DFT results

PET-OMat-S (machine-learned potential) gives In4Ag6AuPd (Cm) (remark: without LO-TO splitting) a highest zone-center phonon frequency of 149 cm-1.

DFT (LDA) gives AlInAsSb (P3m1) (ε_biax = +0.75% in the (10-10) plane) (remark: without LO-TO splitting) a highest zone-center phonon frequency of 340 cm-1.

SevenNet-0 (machine-learned potential) gives ordered Ti0.2Zr0.8N (Immm) (remark: without LO-TO splitting) a highest zone-center phonon frequency of 504 cm-1.

EAM (force field) predicts that Zr2Ni (I4/mcm) (remark: without LO-TO splitting) has a highest zone-center phonon frequency of 263 cm-1.

PET-OMat-S (machine-learned potential) predicts that CuCoTi2 (P4mm) (remark: without LO-TO splitting) has a highest zone-center phonon frequency of 292 cm-1.

DFT-PBEsol gives an atomically thin sheet of InS (remark: without LO-TO splitting) a highest zone-center phonon frequency of 296 cm-1.

PET-OMAD-S (machine-learned potential) predicts that Lu3C2I (P-3m1) (remark: without LO-TO splitting) has a highest zone-center phonon frequency of 514 cm-1.

DFT-PBE gives an atomically thin sheet of ordered PbS0.5Se0.5 (uniaxial ΔL/L_0 = +2% along the in-plane direction orthogonal to a shortest lattice vector) (remark: without LO-TO splitting) a highest zone-center phonon frequency of 237 cm-1.

DFT-PBE predicts that rock-salt AgCl (ε_biax = -3% in the (111) plane) (remark: without LO-TO splitting) has a highest zone-center phonon frequency of 112 cm-1. In experiments on unstrained AgCl (Fm-3m), the highest zone-centre phonon is 105 cm⁻¹ (290 K, far-infrared reflection).

DFT-r2SCAN predicts that an atomically thin sheet of As2Te3 (remark: without LO-TO splitting) has a highest zone-center phonon frequency of 212 cm-1.

MACE-MPA-0 (machine-learned potential) gives ordered Sn0.5Si0.5O2 (I41md) (remark: without LO-TO splitting) a highest zone-center phonon frequency of 841 cm-1.

DFT-PBEsol predicts that Pd2Si (Fm-3m) (remark: without LO-TO splitting) has a highest zone-center phonon frequency of 325 cm-1.

DFT-r2SCAN predicts that TiSiC2 (P3m1) (remark: without LO-TO splitting) has a highest zone-center phonon frequency of 748 cm-1.

DFT (LDA) gives Ge3C (P-4m2) (remark: without LO-TO splitting) a highest zone-center phonon frequency of 604 cm-1.

MACE-MPA-0 (machine-learned potential) predicts that TaLuO4 (Cmmm) (remark: without LO-TO splitting) has a highest zone-center phonon frequency of 787 cm-1.

DFT (LDA) gives Sc2O2Se (I-4m2) (remark: without LO-TO splitting) a highest zone-center phonon frequency of 603 cm-1.

MACE-MPA-0 (machine-learned potential) gives NiRuSi4 (P4/mmm) (remark: doubtful: it relaxed to a cell whose proportions differ from the given one's by over 8%; without LO-TO splitting) a highest zone-center phonon frequency of 394 cm-1.

DFT-PBEsol gives RhCo (P-6m2) (+3% biaxial strain in the (0001) plane, other dimensions held) (remark: without LO-TO splitting) a highest zone-center phonon frequency of 254 cm-1.

PET-OMAD-S (machine-learned potential) gives TiGe (F-43m) (on the lattice of PbGe) (remark: without LO-TO splitting) a highest zone-center phonon frequency of 147 cm-1.

SevenNet-l3i5 (machine-learned potential) gives ordered CdS0.5Se0.5 (P3m1) (ε_biax = +1.5% in the (0001) plane) (remark: without LO-TO splitting) a highest zone-center phonon frequency of 237 cm-1.

CHGNet 0.3.0 (machine-learned potential) predicts that hcp Sr (P63/mmc) (remark: without LO-TO splitting) has a highest zone-center phonon frequency of 87 cm-1.

MACE-MPA-0 (machine-learned potential) gives HfSnO3 (Pm-3m) (remark: without LO-TO splitting) a highest zone-center phonon frequency of 552 cm-1.

DFT-PBE predicts that AlW2 (P42/mnm) (remark: without LO-TO splitting) has a highest zone-center phonon frequency of 457 cm-1.

DFT-PBEsol predicts that Ga2InAs3 (I-4m2) (+2.4% biaxial strain in (001), no Poisson relaxation) (remark: without LO-TO splitting) has a highest zone-center phonon frequency of 236 cm-1.